We ran DFT-r2SCAN on the Pt-Cu-Al compound PtCu4Al2 (R-3m, no. 166) and found that its formation energy is -0.39 eV/atom.

We ran DFT-PBEsol on the barium platinum silicide BaPt5Si (P4/mmm, no. 123) and found that its formation energy is -0.36 eV/atom.

We ran DFT-PBEsol on Ca2Ge2Bi (P4/mbm, no. 127) and found that its formation energy is -0.63 eV/atom.

When AlBr3 (P21/c) is measured, the formation enthalpy is -125.8 kcal/mol (298 K). We ran r²SCAN+rVV10 on the aluminum bromide AlBr3 (Imm2, no. 44) and found that its formation energy is -1.20 eV/atom.

When LiGa3 (Pm-3m) is calculated with DFT-r2SCAN, the formation energy is -0.16 eV/atom.

We ran vdW-DF-cx on Sb2OSe2 (C2, no. 5) and found that its formation energy is -0.46 eV/atom.

When Cd2GaTe2I3 (P3m1, no. 156) is calculated with DFT-r2SCAN, the formation energy is -0.58 eV/atom.

When BaAgTeCl (P4/nmm, no. 129) is calculated with r²SCAN+rVV10, the formation energy is -1.71 eV/atom.

When La2O2Te (I4/mmm, no. 139) is calculated with r²SCAN+rVV10, the formation energy is -3.34 eV/atom.

We ran DFT-r2SCAN on spinel CuRh2Se4 and found that its formation energy is -0.48 eV/atom.

We ran DFT-r2SCAN on the Ba-Rh-Pt compound Ba2Rh3Pt (R-3m, no. 166) and found that its formation energy is -0.37 eV/atom.

When Cs2K8U5O20 (C2/m) is calculated with DFT-r2SCAN, the formation energy is -2.84 eV/atom.

As measured, LiCoO2 (R-3m) has a formation enthalpy of -678.1 kJ/mol, or -1.757 eV/atom (powder, 298 K, high-temperature oxide melt drop solution calorimetry). When O4-LiCoO2 (spin polarisation off) is calculated with r²SCAN+U, the formation energy is -1.66 eV/atom.

We ran r²SCAN+rVV10 on Zr3N2Te2I2 (C2/m, no. 12) and found that its formation energy is -1.39 eV/atom.

When KAlSiS4 (I-4, no. 82) is calculated with DFT-r2SCAN, the formation energy is -1.17 eV/atom.

We ran DFT-r2SCAN on Ti4Re3Al (Im-3m) and found that its formation energy is -0.48 eV/atom.

We ran DFT-r2SCAN on CaMg2AsN (P4/mmm, no. 123) and found that its formation energy is -1.00 eV/atom.

When the tantalum vanadium phosphide TaVP (I4/mmm, no. 139) is calculated with DFT-PBEsol, the formation energy is -0.83 eV/atom.

We ran DFT-r2SCAN on the magnesium nickel phosphide Mg6Ni16P7 (Fm-3m, no. 225) and found that its formation energy is -0.53 eV/atom.

When the silver gold bromide AgAuBr2 (Pccm, no. 49) is calculated with HSE06+D3, the formation energy is -0.21 eV/atom.

When the bismuth tantalum oxide BiTaO4 (C2/c, no. 15) is calculated with DFT-HSE06, the formation energy is -2.21 eV/atom.

When chalcopyrite-type ZnSnSb2 is calculated with DFT-r2SCAN, the formation energy is -0.11 eV/atom.

We ran r²SCAN+rVV10 on the rubidium uranium chloride RbUCl6 (R-3, no. 148) and found that its formation energy is -2.15 eV/atom.

Measurements on B2O3 (hexagonal, P3121) find a formation enthalpy of -1272 kJ/mol. When B2O3 (P32, no. 145) is calculated with r²SCAN+rVV10, the formation energy is -2.53 eV/atom.

We ran DFT-r2SCAN on ScRhH3 (Pnma) and found that its formation energy is -0.56 eV/atom.

When Sn2SeBr2 (P-3m1) is calculated with r²SCAN+rVV10, the formation energy is -0.63 eV/atom.

We ran r²SCAN+rVV10 on the rubidium aluminum telluride RbAl3Te5 (Cm, no. 8) and found that its formation energy is -0.70 eV/atom.

We ran DFT-r2SCAN on the Na-Ag-Sn compound NaAg2Sn (Fm-3m, no. 225) and found that its formation energy is -0.08 eV/atom.

We ran DFT-PBEsol on the strontium lanthanum osmium nitride SrLaOs2N4 (I4/mmm, no. 139) and found that its formation energy is -0.69 eV/atom.

We ran DFT-r2SCAN on the platinum antimonide Pt7Sb (Fm-3m, no. 225) and found that its formation energy is -0.10 eV/atom.

We ran r²SCAN+rVV10 on the cesium cadmium bromide Cs2CdBr4 (P21/m, no. 11) and found that its formation energy is -1.64 eV/atom.

When SrGeN2 (P212121, no. 19) is calculated with DFT-r2SCAN, the formation energy is -0.71 eV/atom.